Calculated properties

Calculations on ordered HfS1.75Se0.25 (P3m1) (-0.75% biaxial strain in the (0001) plane) with revPBE yield a CBM effective mass of 0.49 m₀.
With PBEsol, we obtain for In2NAs (P3m1) (+0.5% biaxial strain in the (0001) plane) a strain perpendicular to the (0001) plane of -0.353 %.
Calculations on ordered Ga0.25Al0.75N (P-43m) (at 16 GPa) with LDA yield a lowest optical-branch frequency at the BZ center (negative for an imaginary mode) of 248.4 cm⁻¹, an average electronic part of the relative permittivity of 4.660, an isotropically averaged refractive index n(λ → ∞) of 2.159 and an optical anisotropy Δn (ne − no) of 0.000.
With PBE, we obtain for Mn6SnGeC2 (P4/mmm) (+1% uniaxial strain along [001]) a density of electronic states g(E) within roughly 0.2 eV on either side of the Fermi level of 0.771 states/eV per atom, a spin polarization near the Fermi level of -38.65 %, a largest atomic spin magnetic moment of 1.366 μB, an E(ε) − E(0) of 1.289 meV/atom and an axial stress under uniaxial loading (tensile positive) of 3.441 GPa.
With PBEsol, we obtain for CoPtPdNi (Pm) a formation energy from the elements of -0.02 eV atom⁻¹.
Calculations on WAlN2 (P3m1) with TPSS yield a density of electronic states g(E) within roughly 0.2 eV on either side of the Fermi level of 0.676 states/eV per atom and a Fermi velocity averaged over the Fermi surface of 2.363 10⁵ m/s.
Calculations on CaZnSSe (P3m1) with PBE yield a calculated smallest direct gap of 1.879 eV.
Calculations on MnS (R-3m) (+1.6% biaxial strain in the (0001) plane) with PBEsol yield an average volume per atom of 16.2 Å³/atom. In the lab, unstrained MnS (F-43m) shows a volume of 21.95 Å³/atom (diffraction).
Calculations on Sc2Ru3Cu3C2 (Pmmm) with PET-MAD-S 1.6 (machine-learned potential) (remark: without LO-TO splitting) yield a highest optical phonon frequency at Γ of 667 cm⁻¹.
With PBEsol, we obtain for Ge3As4 (I-43d) (+1.6% biaxial strain in the (001) plane, other dimensions held) (remark: without LO-TO splitting) a highest optical phonon frequency at Γ of 259 cm⁻¹.
Calculations on Rb3TaNb2O9 (Cm) with PBEsol yield a reciprocal of the direction-averaged inverse hole effective mass of 1.862 m₀.
With PBE, we obtain for GeO2 (I-4m2) (+2% biaxial strain in the (100) plane, other dimensions held) an E(ε) − E(0) of 2.155 meV/atom and a mean biaxial stress (tension positive) of 1.164 GPa.